DFT results

crystal & symmetry & theory & volume per atom [Å³ per atom] & experiment \\
\hline
ZrTa$_{5}$C$_{5}$ & C2/m & DFT (PBEsol) & 12.0 & - \\
Au$_{3}$Cd & Pm$\bar{3}$m & r2SCAN meta-GGA & 18.0 & Au3Cd (P4/mmm): volume = 17.46 Å³/atom (diffraction) \\
bct Sn & I4/mmm & r2SCAN meta-GGA & 27.3 & volume = 29.51 Å³/atom (diffraction) \\
B1 PbS & - & r²SCAN+rVV10 & 26.2 & volume = 26.15 Å³/atom (diffraction) \\
Cu$_{2}$GeTe$_{2}$Se & Cmc2$_{1}$ & r2SCAN meta-GGA & 25.0 & - \\
Sr$_{2}$ErBiO$_{6}$ & P2$_{1}$/c & r2SCAN meta-GGA & 14.7 & - \\
In2ZrSe3 & P21/m & r²SCAN+rVV10 & 27.2 & - \\
Ba$_{8}$Rh$_{2}$H & C2/m & r²SCAN+rVV10 & 44.9 & - \\